Computed values

| Crystal | Symmetry | System | Theory | Remark | Maximum zone-center phonon frequency (no LO-TO splitting) [cm-1] | experiment |
|---|---|---|---|---|---|---|
| Sn2Ge2SSe3 | R3m | -1.5% uniaxial strain along [11-20] | MACE-MPA-0 (machine-learned potential) | without LO-TO splitting | 225 | - |
| KAuO2 | Cmcm | - | GGA-PBEsol | without LO-TO splitting | 604 | - |
| In2GaN3 | P-3m1 | +0.75% uniaxial strain along [0001] | r2SCAN meta-GGA | without LO-TO splitting | 581 | - |
| Ta4C2PS | P-6m2 | - | GGA-PBEsol | without LO-TO splitting | 667 | - |
| Cs2Li4BiSb | Pmm2 | - | r2SCAN+D4 | without LO-TO splitting | 392 | - |
| SrAlF6 | Fm-3m | - | GGA-PBEsol | without LO-TO splitting | 576 | - |
| Zr2VRh | P4/mmm | - | HSE06 hybrid DFT | without LO-TO splitting | 255 | - |
| BaGeAs2O8 | C2/m | ε_biax = -3% in the (001) plane | r2SCAN meta-GGA | without LO-TO splitting | 957 | - |
| Li3VO4 | I-42m | - | GGA-PBEsol | without LO-TO splitting | 824 | Li3VO4 (Pmn21): highest zone-centre phonon = 884 cm⁻¹ (powder, infrared absorption) |
| Cs2Sr2PBi | P4mm | +3% biaxial strain in the (100) plane | r2SCAN meta-GGA | without LO-TO splitting | 184 | - |
| SnGeSi2O8 | P2/m | - | PET-OMAD-S (machine-learned potential) | without LO-TO splitting | 893 | - |
| Fr2K2OI2 | I4/mmm | - | GGA-PBEsol | without LO-TO splitting | 254 | - |
| KLaTi2O6 | Imm2 | - | MACE-MPA-0 (machine-learned potential) | without LO-TO splitting | 789 | - |
| MgIn2Se4 | P-42m | - | GGA-PBEsol | without LO-TO splitting | 292 | - |
| In3Ga2Al2Sb7 | R3m | - | r2SCAN meta-GGA | without LO-TO splitting | 322 | - |
| Sc2FeRuIn2 | Amm2 | uniaxial [100] strain of +2.4% | HSE06 hybrid DFT | without LO-TO splitting | 291 | - |
| CaZrN2 | R-3m | under 4 GPa pressure | SevenNet-0 (machine-learned potential) | without LO-TO splitting | 579 | - |
| Li3Tl | Fm-3m | - | HISS | without LO-TO splitting | 345 | - |
| orthorhombic CsPbBr3 | Pnma | uniaxial [001] strain of +1.6% | r2SCAN meta-GGA | without LO-TO splitting | 146 | - |
| TiZrZn2 | P4/mmm | - | SevenNet-0 (machine-learned potential) | without LO-TO splitting | 191 | - |
| GaAl5SbAs5 | P3m1 | ε_biax = -1.5% in the (0001) plane | GFN1-xTB (tight binding) | without LO-TO splitting | 414 | - |
| MoGeO2 | C2/m | - | DFT-LDA | without LO-TO splitting | 622 | - |
| Zr4PdPt3Ge4 | P-43m | - | PET-MAD-S 1.6 (machine-learned potential) | without LO-TO splitting | 227 | - |
| Zr2TaNbO8F2 | P2 | +2.25% biaxial strain in the (001) plane, other dimensions held | GGA-PBEsol | without LO-TO splitting | 865 | - |